DFT results

* SrTiO3 (strontium titanium oxide) (space group P4mm), under biaxial strain of +0.8% in the (001) plane: DFT-r2SCAN (remark: without LO-TO splitting) top optical phonon 539 cm-1; vs measured: unstrained SrTiO3 (cubic perovskite, Pm-3m): highest zone-centre phonon = 546.1 cm⁻¹ (single crystal, 300 K, FTIR reflectivity)
* Cd2SSe (space group P-4m2), +3% biaxial strain in the (001) plane, other dimensions held: Stillinger-Weber (force field) (remark: without LO-TO splitting) top optical phonon 354 cm-1
* Li2HfWSe6 (lithium hafnium tungsten selenide) (space group R3): PET-MAD-S 1.6 (machine-learned potential) (remark: without LO-TO splitting) top optical phonon 310 cm-1
* Sr3Hg (space group Fm-3m), on the lattice of Sr3In: PET-OMAD-S (machine-learned potential) (remark: without LO-TO splitting) top optical phonon 116 cm-1
* tetragonal NaNbO3 (space group P4/mbm): DFT-PBEsol (remark: without LO-TO splitting) top optical phonon 871 cm-1
* InSbSe2Te, atomically thin sheet, strained +1% along both in-plane axes: PBE+D3 (remark: without LO-TO splitting) top optical phonon 186 cm-1
* HfWO5 (hafnium tungsten oxide) (space group I4mm): PET-OMAD-S (machine-learned potential) (remark: without LO-TO splitting) top optical phonon 1019 cm-1
* Al2AsGaN4 (space group Pm): MACE-MPA-0 (machine-learned potential) (remark: without LO-TO splitting) top optical phonon 701 cm-1